Computed values

Calculations on AgInSeS in Pm with HSE06 hybrid DFT yield an average volume per atom of 26.9 Å³/atom.
With DFT-LDA, we obtain for Al2AsSb in P3m1 (-3.6% biaxial strain in the (10-10) plane) an average volume per atom of 24.1 Å³/atom.
Calculations on YAgGa in P6_3/mmc with PET-OMAD-S (machine-learned potential) (remark: without LO-TO splitting) yield a highest Γ-point phonon frequency of 196 cm-1.
With optB88-vdW, we obtain for In4AlP4Sb in R3m (on the lattice of In4AlAs4Sb) a calculated VBM–CBM gap of 0.00 eV.
Calculations on BeAu2SnS4 in I-4 with PET-OMat-S (machine-learned potential) yield an enthalpy of formation of -0.30 eV atom⁻¹.
Calculations on Mg2Hg2Se3Te in P3m1 (under biaxial strain of -1% in the (0001) plane) with HSEsol yield a calculated VBM–CBM gap of 0.80 eV.
With MS-PBEl, we obtain for Be2SeTe in P-4m2 an average volume per atom of 20.0 Å³/atom.
With vdW-DF-C09, we obtain for W3Rh2Pt in P3m1 a density of electronic states g(E) within roughly 0.2 eV on either side of the Fermi level of 0.922 states/eV per atom.
With LAK, we obtain for Hf4AlC2Te in P-6m2 an average volume per atom of 17.3 Å³/atom.
Calculations on VGeP in P4/nmm with HSE06 hybrid DFT yield a frequency of the lowest Γ-point optical mode (negative values denote imaginary frequencies) of 125.3 cm-1.
With r2SCAN meta-GGA, we obtain for Y2ScAlS6 in R3 a total (electronic + ionic) dielectric constant of 18.2.
With HSE06 hybrid DFT, we obtain for Al4AsBi3 in P-43m a calculated direct band gap of 0.587 eV.
Calculations on Ti2PdSb3 in P-4m2 with HSE06 hybrid DFT (remark: without LO-TO splitting) yield a highest Γ-point phonon frequency of 226 cm-1.
Experimentally, SrSnO3 (Pnma) has a volume of 13.13 Å³/atom (diffraction). Calculations on SrSnO3 (strontium stannate) in Imma with r2SCAN meta-GGA yield an average volume per atom of 13.3 Å³/atom.
Calculations on Hf2S (dihafnium sulfide) in P6_3/mmc (under biaxial strain of +1.5% in the (0001) plane) with MS-B86bl yield an average volume per atom of 19.6 Å³/atom.
With HSE06 hybrid DFT, we obtain for In4Al2N5Sb in P3m1 (remark: doubtful) a density of electronic states g(E) within roughly 0.4 eV on either side of the Fermi level of 0.107 states/eV per atom.